Computed values

With r²SCAN+U, we obtain for TlFeO(CO3) [P63/m] a net spin moment of 0.0 μB per atom. Calculations on tetragonal ScSi3N5 [I4/m] with DFT (r2SCAN) yield a volume of 12 A^3/atom. Calculations on Ti3ZnN [Cmcm] with DFT (r2SCAN) yield a formation enthalpy of -1.0 eV per atom. With r²SCAN+U, we obtain for triclinic Gd4MgMnCr2O12 [P-1] a formation enthalpy of -3.1 eV per atom. Calculations on rhombohedral BiSc3O6 [R3] (ISPIN = 1) with r²SCAN+rVV10 yield a volume of 13 A^3/atom. Calculations on orthorhombic CsNa2YBi2 [Pbcm] with DFT (r2SCAN) yield a crystal density of 4.88 g/cm3, an E_hull (compound itself excluded from the hull) of 25 meV per atom and an E_coh of 2.64 eV per atom. Calculations on Ca3Cr2O7 [Cmc21] with r²SCAN+U yield a net spin moment of 0.0 μB per atom. Calculations on Ga3Te4I [C2] with hybrid DFT (HSE06) yield a theoretical VBM–CBM gap of 1.7 eV. Calculations on trigonal AgPtSe2 [P-3] with r²SCAN+rVV10 yield a formation enthalpy of -0.3 eV per atom. With DFT (r2SCAN), we obtain for tetragonal BeB2O4 [I-42d] a shear modulus μ of 203 GPa and an E-modulus of 494 GPa. Calculations on monoclinic TiMoO4F2 [P2_1/m] with hybrid DFT (HSE06) yield a theoretical minimum direct energy gap of 4.16 eV. Calculations on tetragonal Zn3As2 [P4_2/nmc] (ISPIN = 1) with r²SCAN+rVV10 yield a volume of 20 A^3/atom. In experiments on Zn3As2 (P42/nmc), the volume is 20.33 Å³/atom (diffraction). With hybrid DFT (HSE06), we obtain for rhombohedral B6P [R-3m] a theoretical VBM–CBM gap of 3.2 eV. As measured, it has a band gap of 3.4 eV (rhombohedral, 298 K, indirect). Calculations on monoclinic Bi3GaTe6 [C2/m] with r²SCAN+rVV10 yield a formation enthalpy of -0.3 eV per atom. Calculations on triclinic In2TeS5 [P1] with r²SCAN+rVV10 yield a formation enthalpy of -0.4 eV per atom. With r²SCAN+rVV10, we obtain for tetragonal Ag2Ti(BF4)F7 [P-4] a theoretical VBM–CBM gap of 0.7 eV.